{"formula": "In2PSb", "sg": "R3m", "xc": "PET-OMat-S (machine-learned potential)", "bulk modulus [GPa]": 43}
{"formula": "FeCoPd₄", "sg": "Cm", "xc": "EAM (force field)", "bulk modulus [GPa]": 185}
{"formula": "Lu₂TaNbO₈", "sg": "Immm", "xc": "MACE-MPA-0 (machine-learned potential)", "bulk modulus [GPa]": 178}
{"formula": "Zn2SnO4", "sg": "Pbam", "measured": "Zn2SnO4 (inverse cubic spinel, Fd-3m): bulk modulus = 150 GPa (300 K, high-pressure synchrotron powder XRD)", "xc": "GGA-PBEsol", "bulk modulus [GPa]": 161}